Simulation summary

L10 CoPt, (110) slab, 5.6 Å film by DFT-PBE -> vacuum work function 5.0 eV
LaSbTe (space group P4/nmm), (100) slab, 4.4 Å film by DFT (LDA) -> vacuum work function 5.1 eV
1H-CaAlSi, (11-20) slab, 10.5 Å film by DFT-PBE -> vacuum work function 4.1 eV
TiCrP (space group P-62m), (10-10) slab, 5.5 Å film by DFT-PBEsol (remark: doubtful) -> vacuum work function 4.1 eV
ScVSn2 (space group Pmn21), (100) surface, 6.4 Å film by DFT-r2SCAN -> vacuum work function 3.8 eV
Ti2CoAuGe2 (space group Pmn2_1), (100) slab, 7.6 Å film by DFT-PBEsol -> vacuum work function 4.6 eV
B20 NiSi (space group P213), (001) surface, 4.5 Å film by WC -> vacuum work function 4.7 eV [measured: NiSi (Pnma): work function = 4.82 eV]
Pt2GeSi (space group Pmn21), (100) surface, 5.4 Å film by DFT-PBE -> vacuum work function 4.8 eV
Ni2CuSn (space group Ama2), (100) slab, 8.5 Å film by DFT-PBE -> vacuum work function 4.4 eV
LaCu2Sn2 (space group P4/nmm), (100) slab, 9.0 Å film by DFT (LDA) -> vacuum work function 4.3 eV
CoFe (space group Imma), (001) surface, 4.0 Å film by DFT-PBEsol -> vacuum work function 4.9 eV
PtCuSn2, (10-10) surface slab, about 11 Å thick by DFT-PBE -> vacuum work function 4.3 eV
CoCu2 (space group I4/mmm), (110) slab, 5.2 Å film by revPBE -> vacuum work function 4.3 eV
ZrTiGe2Si2 (space group C2), (100) surface, 6.6 Å film by DFT-PBE -> vacuum work function 4.1 eV
VMo4 (space group Fmmm), (010) slab, 6.7 Å film by DFT-PBE -> vacuum work function 4.7 eV
tetragonal tungsten disilicide (space group I4/mmm), (001) slab, 7.8 Å film by DFT-PBEsol -> vacuum work function 4.5 eV [measured: WSi2 (I4/mmm): work function = 4.62 eV]
Li2AgCd, (110) film, about 9 Å thick by DFT-r2SCAN -> vacuum work function 3.8 eV
LiFeO2 (space group I41/amd), (001) surface, 8.1 Å film by DFT-PBEsol -> vacuum work function 4.3 eV
2H graphite (carbon), two-dimensional crystal, 1 layer by r2SCAN+rVV10 (remark: doubtful) -> vacuum work function 4.3 eV [measured: C (P63/mmc): work function = 4.8 eV (film, 7 layers, Kelvin probe force microscopy in ultra-high vacuum)]
IrCoGe2 (space group P2_1), (001) slab, 9.6 Å film by DFT-PBEsol -> vacuum work function 4.7 eV
vanadium dioxide (VO2), (100) surface slab, about 9 Å thick, with S for the outermost O by DFT-r2SCAN -> vacuum work function 6.1 eV
Bi3SbSe6, neutral antisite bismuth on the selenium sublattice (site 6 of 6) in a sheet, 20-atom cell by TPSS (remark: doubtful) -> vacuum work function 5.1 eV
NiSi2 (space group Fm-3m), (110) surface, 7.7 Å film by DFT-PBEsol -> vacuum work function 4.7 eV [measured: NiSi2 (Fm-3m): work function = 5.03 eV]
Ru2FeSn (space group Fm-3m), (110) slab, 4.3 Å film by DFT-r2SCAN (remark: doubtful) -> vacuum work function 4.6 eV
K2PbPCl (space group Cmmm), (100) slab, 6.5 Å film by DFT-PBEsol -> vacuum work function 2.6 eV
ZrTiSi2 (space group Pmc2_1), (010) slab, 15.5 Å film by DFT-PBEsol -> vacuum work function 3.8 eV
NiFe (space group R-3m), (10-11) slab, 4.3 Å film by DFT-PBEsol -> vacuum work function 4.7 eV
TaMoC2 (space group P-6m2), (11-20) slab, 8.9 Å film by DFT-PBE -> vacuum work function 4.1 eV
HfTaN2 (space group P-6m2), (11-20) slab, 9.1 Å film by vdW-DF2 -> vacuum work function 3.9 eV
FeNiB2 (space group Pmn2_1), (010) slab, 20.8 Å film by DFT (LDA) (remark: doubtful) -> vacuum work function 4.7 eV
HfZrS2Te2 (space group Pm), sheet, 1 layer by PBE+D3(BJ) -> vacuum work function 4.6 eV
MgAgAs-type ScAuSn, (110) slab, 6.8 Å film by DFT-PBEsol -> vacuum work function 4.4 eV